Computed values

O4 Ti1 Zr1 (C2/m, #12) by HSE06 -> calculated smallest direct gap 4.981 eV [experiment: O4 Ti1 Zr1 (alloy, Pbcn): band gap 3.65 eV (diffuse reflectance at room temperature)]
Ge1 Hf1 Ti1 (P4/nmm, #129), ε_biax = +2% in the (110) plane by PBEsol -> density of states within about 0.2 eV of the Fermi level 0.786 states/eV per atom, energy relative to the unstrained cell 12.79 meV/atom, mean in-plane stress, positive in tension 5.918 GPa
Co2 Hf1 Ni1 Si5 (P3m1, #156), -0.8% uniaxial strain parallel to [0001] by PBEsol -> calculated band gap 0.00 eV
Cu3 Mg1 (Pmmn, #59) by WC -> density of states within about 0.2 eV of the Fermi level 0.288 states/eV per atom
Au1 Rh1 (I41/amd, #141) by r2SCAN -> volume 15.7 Å³/atom
Be1 Hg3 S4 (R3m, #160) by HSE06 -> lattice constant a 3.985 Å, lattice constant c 40.06 Å, density 6.682 g/cm³, mean distance to the nearest neighbour 2.366 Å
Al2 Hf1 Ti2 Zn2 (Cm, #8), Cm configuration, 70% heteroatomic pairs by r2SCAN -> density of states within about 0.4 eV of the Fermi level 0.684 states/eV per atom, energy relative to the Cmmm order -0.324 meV/atom
ScCuO3 (Pbcm), on the lattice of YCuO3 by PBEsol -> median energy of the optical transitions 2.428 eV
Co1 Ir2 Ta1 (Ama2, #40) by HSE06 -> elastic Debye temperature 429.6 K
C1 Mn2 (Pnnm, #58), all spins aligned parallel by PBEsol -> density of states within about 0.4 eV of the Fermi level 1.158 states/eV per atom, spin polarisation near the Fermi level 32.76 %, largest spin moment on one atom 1.288 μB
LaGa2 (P6/mmm), +2% uniaxial strain along [1-100], other dimensions held by PBEsol -> density of states within about 0.2 eV of the Fermi level 0.564 states/eV per atom, mean Fermi velocity 4.460 10⁵ m/s, energy relative to the unstrained cell 4.646 meV/atom, uniaxial stress, positive in tension 3.182 GPa
Al1 Cu1 Mo1 Ni1 (P4mm, #99) by AM05 -> volume 12.5 Å³/atom
S4 V5 (I4/m, #87), -0.5% uniaxial strain parallel to [001] by vdW-DF2 -> density of states within about 0.2 eV of the Fermi level 0.652 states/eV per atom
Mg4IrPdIn2 (P-6m2) by HSE06 -> lowest optical phonon at the zone centre (negative if imaginary) 59.61 cm⁻¹
normal spinel MgAl2O4 by AM05 -> calculated band gap 5.35 eV
C6H6In2F2O4 (P-1) by DD-RSH-CAM -> calculated smallest direct gap 5.942 eV
Se4 V5 (I4/m, #87) by LDA -> density of states within about 0.2 eV of the Fermi level 0.689 states/eV per atom
P1 Sb2 Sc4 Se1 (P4/mmm, #123), cell parameters taken from Sc4As2PSe by r2SCAN+rVV10 -> density of states within about 0.2 eV of the Fermi level 0.231 states/eV per atom
Mn1 Zn12 (Im-3, #204) by LDA -> density of states within about 0.4 eV of the Fermi level 0.430 states/eV per atom, spin polarisation near the Fermi level -8.62 %, largest spin moment on one atom 2.357 μB
Au2 Ga2 Sr1 (Fddd, #70) by r2SCAN -> calculated band gap 0.00 eV
C2 Cr2 Mo1 W1 (Pm, #6) by HSE06 -> elastic Debye temperature 600.9 K
Te1 Zn1 (R3m, #160) by optB88-vdW -> bulk modulus 53 GPa [experiment: Te1 Zn1 (zincblende, F-43m): bulk modulus 52 GPa (powder, high-pressure XRD)]
C6 Cs2 N6 Na1 Ru1 (Fm-3m, #225) by PBEsol -> density of states within about 0.4 eV of the Fermi level 0.351 states/eV per atom, spin polarisation near the Fermi level -44.72 %, largest spin moment on one atom 0.646 μB
In5 La1 Li1 (P4/mmm, #123) by rev-vdW-DF2 -> density of states within about 0.2 eV of the Fermi level 0.440 states/eV per atom
Ga1 In2 N7 Sc4 (I4mm, #107), +2.4% strain along [001], no Poisson relaxation by PBEsol (remark: doubtful: the gap is so narrow that the bands may be crossed or inverted) -> calculated band gap 0.13 eV
Bi2 O5 S1 (P1, #1) by PBEsol -> formation energy -1.34 eV/atom
Ag1 B1 C4 N4 (P-43m, #215) by G0W0+BSE -> binding energy of the lowest direct exciton 1.958 eV, energy of the lowest bright exciton 6.236 eV, onset of strong absorption (10 per μm) 6.065 eV, reflectance at 589 nm 4.346 %, refractive index at 589 nm 1.527
F1 I1 Rb1 (I4/mmm, #139) by PBE0 -> calculated band gap 3.18 eV
Hf1 Na1 Nb1 O6 Sr1 (P4/nmm, #129) by PBEsol -> formation energy -3.02 eV/atom
Ba1 Co1 F6 (R-3m, #166) by HISS -> magnetic moment 0.62 μB/atom
Co1 Cu3 Pt2 (Pmmm, #47), +1.5% equibiaxial strain in (001), other strain components zero by HSE06 -> calculated band gap 0.00 eV
Ti2CrN3 (I4/mmm) by MACE-MPA-0 (machine-learned potential) -> bulk modulus 245 GPa